DFT results

Al6 Cu2 Ru1 (space group I4/mmm), at 3 GPa by PET-MAD-S 1.6 (machine-learned potential) → volume 16 Å3/atom
Hg1 Pb1 Te2 (space group P3m1) by r²SCAN+D3(BJ) → volume 38 Å3/atom
Co5 Fe1 Mn1 Pt1 (space group Pmmm) by PBEsol → volume 11 Å3/atom
Si7 Sn1 (space group Pm) by PET-OMat-S (machine-learned potential) → volume 22 Å3/atom
Sn6BiAs3 (space group R-3m) by PBE+D3(BJ) (remark: doubtful: the k-mesh, or the interpolation on it, may be too coarse) → density of states within about 0.2 eV of the Fermi energy 0.275 states/eV per atom
γ-ZrH, at 6 GPa by PBE → lattice constant a 3.170 angstrom, c 4.971 angstrom, ρ_calc 6.133 g/cc, mean nearest-neighbour distance 2.014 angstrom, minimum first-shell coordination distance d_min of Zr 2.014 angstrom, longest Zr bond length in the first coordination shell 2.014 angstrom [measured: ZrH (P42/mmc) at ambient pressure: a = 3.243, c = 4.948 Å (diffraction)]
Fe2AlB2 (space group Cmmm), +1% biaxial strain in the (100) plane by PBE → calculated E_g 0.0 eV [measured: unstrained Fe2AlB2 (Cmmm): band gap 0 eV (metallic, no gap)]
wurtzite BeSe by PBEsol → volume 17 Å3/atom
trigonal Te (space group P3_121), -2% uniaxial strain along [1-100] by PBE+D3(BJ) → avg. transverse strain ε_T 0.581 %
Hg2 Pb1 Te4 Zn1 (space group Pmm2) by PBEsol → ΔE_f -0.2 eV atom⁻¹
Hf2 N8 Ti3 Zr3 (space group P2/m) by vdW-DF-cx → ΔE_f -2.2 eV atom⁻¹
Hf3 N8 Si3 (space group R3), +2.25% uniaxial strain along [0001] by HSE06@PBE → calculated E_g 4.0 eV